{"compound": "SrZnSb₂", "space_group": "Pnma", "measured": "volume = 28.08 Å³/atom (diffraction)", "method": "PET-OMAD-S (machine-learned potential)", "V/N [Å³ per atom]": 26.7}